Crystal; Space group; Case; Method; Result; expt.
thorium oxytelluride; P4/nmm; temperature: 600, bands: hse06, doping: 20; Boltzmann transport with scattering in proportion to the density of states (r²SCAN's bands fitted to HSE06's, with spin-orbit coupling); "n-type Seebeck coefficient S (n = 10²⁰ cm⁻³, T = 600 K, scattering rate ∝ DOS) -75 uV/K; S (p = 10²⁰ cm⁻³, T = 600 K, τ⁻¹ ∝ DOS) 29 uV/K"; -
Bi2Te; P-3m1; -; r²SCAN+rVV10; E_f -0.15 eV/atom; -
HgTl2O; R3m; -; DFT (r2SCAN); bulk modulus B_0 21 GPa; -
Sr4Al6O12Te sodalite; -; -; r²SCAN, harmonic; "frequency of the lowest-lying optic mode at the Brillouin-zone centre (r²SCAN, imaginary taken as negative) 70 cm⁻¹; highest q = 0 phonon frequency from the analytic part of the r2SCAN dynamical matrix 954 cm⁻¹; lowest cell-doubling phonon frequency (r2SCAN, negative if imaginary) 21 cm⁻¹; frequency of the most unstable phonon mode from r2SCAN (negative, or 0 if all modes are stable) 0 cm⁻¹; max. phonon freq. (r2SCAN) 964 cm⁻¹; mean phonon wavenumber at the r²SCAN level 399 cm⁻¹"; -
SrNi3Ga2; Cmmm; -; DFT (r2SCAN); E_f -0.30 eV/atom; -
Mn8Ge; Fmmm; -; DFT (r2SCAN); "density 6.36 g/cm3; E_compound − E_competing phases 28 meV per atom; cohesive energy E_c 3.35 eV/atom; density of states at the Fermi level 0.57 per eV per atom"; -
Li2Sr3Nb4O13; I4/mmm; -; r²SCAN+rVV10; "density 5.27 g/cm3; E_compound − E_competing phases 16 meV per atom; cohesive energy E_c 6.39 eV/atom; density of states at the Fermi level 0.16 per eV per atom"; -
LuMoO4; C2/c; (11-1) surface; DFT (r2SCAN); surface energy σ 1.18 J/m2; -
BaZn2(AsO4)2; P21/c; -; DFT (r2SCAN); bulk modulus B_0 55 GPa; -
LuBiTe3; R3m; -; Boltzmann equation in r²SCAN+rVV10; "Wigner coherence term as a fraction of the total lattice thermal conductivity at 300 K (r2SCAN, Boltzmann transport) 2.19 %; anisotropy factor κ_lat(max)/κ_lat(min) at T = 300 K from the BTE with the r2SCAN meta-GGA 3.19; smallest principal value of the lattice thermal conductivity tensor at 300 K from the Boltzmann transport equation with r²SCAN 0.90 W/(m·K); mean relative phonon linewidth at 300 K (BTE, r2SCAN) 1.48 %; mean κ_lat at T = 300 K obtained by solving the phonon Boltzmann equation with r2SCAN force constants 2.21 W/(m·K)"; -
OsSb4; C2/m; -; DFT (r2SCAN); E_f 0.03 eV/atom; -
Sr3GaP3; Cmce; temperature: 300; Boltzmann equation in the hybrid HSE06; "average lattice thermal conductivity at 300 K from the Boltzmann transport equation (HSE06) 2.23 W/(m·K); phonon thermal conductivity κ_ph in the direction where it is lowest, from the Boltzmann equation with HSE06 at 300 K 1.99 W/(m·K); κ_L,max/κ_L,min at 300 K (HSE06, BTE) 1.25; average fractional linewidth Γ/ω at T = 300 K from the HSE06 phonon BTE 2.31 %; coherence fraction κ_C/κ_L at 300 K (HSE06, BTE) 10.68 %"; -
La4Ce7O20; P-1; -; DFT (r2SCAN); magnetic moment 0.00 μB per atom; -
ferropseudobrookite (iron dititanate); -; -; Boltzmann equation in r²SCAN; "Wigner coherence term as a fraction of the total lattice thermal conductivity at 300 K (r2SCAN, Boltzmann transport) 9.70 %; mode-averaged phonon linewidth normalized by frequency at 300 K with the r2SCAN meta-GGA 3.4 %"; -
MgHg3Te4(1 1 0) surface; P-43m; -; r²SCAN+rVV10; surface energy σ 0.31 J/m2; -
strontium aluminate; P63; temperature: 300; hybrid DFT (HSE06); c-axis lattice thermal conductivity at 300 K from the Boltzmann transport equation with HSE06 2.10 W/(m·K); -
Li3MoO4; Pmmn; -; DFT (r2SCAN); "maximum on-site magnetic moment 0.44 μB; magnetization 0.00 T; magnitude of the spin polarization at the Fermi level 0.00 %; ferromagnetic stabilization energy relative to the lowest competing magnetic order -23 meV per magnetic atom"; -
LuMoSi; Pnma; -; r²SCAN, from the optical spectrum; intraband plasma frequency 2.91 eV; -
Ba2ThO4; Pbam; -; DFT (r2SCAN); E_f -3.40 eV/atom; -
HfTi2N3; Immm; -; DFT (r2SCAN); volume 10.3 A^3/atom; -
monoclinic zinc diarsenide; -; -; r²SCAN+rVV10; "shear modulus 35 GPa; Young's modulus E 88 GPa"; -
nickel oxide; Fm-3m; -; r²SCAN+rVV10; volume 8.9 A^3/atom; volume 9.08 Å³/atom (diffraction)
gallium antimonide-I; -; -; r²SCAN+rVV10; "κ_lat along the a axis at 300 K from the phonon Boltzmann equation in r2SCAN 37.86 W/(m·K); lattice contribution to the thermal conductivity along b at 300 K (Boltzmann transport, r2SCAN meta-GGA) 37.86 W/(m·K); lattice contribution to the c-axis thermal conductivity at 300 K from Boltzmann transport theory at the r2SCAN level 37.86 W/(m·K); κ-weighted median phonon MFP (r2SCAN, BTE, 300 K) 487.6 nm; average lattice thermal conductivity κ_L at 300 K without isotope scattering (Boltzmann transport equation, r2SCAN) 38.83 W/(m·K); four-phonon (4ph) share of scattering among the phonons responsible for heat transport at 300 K from the Peierls–Boltzmann equation in r2SCAN 22.0 %"; thermal conductivity 0.33 W/(cm K) (cubic, 300 K), thermal conductivity 0.32 W/(cm K) (zincblende, single crystal, 300 K)
germanium telluride; Pnma; -; HSE06 with spin-orbit coupling; "minimum direct gap minus fundamental gap from HSE06 with spin-orbit coupling 0.18 eV; SOC-induced band gap narrowing (HSE06) 0.07 eV"; -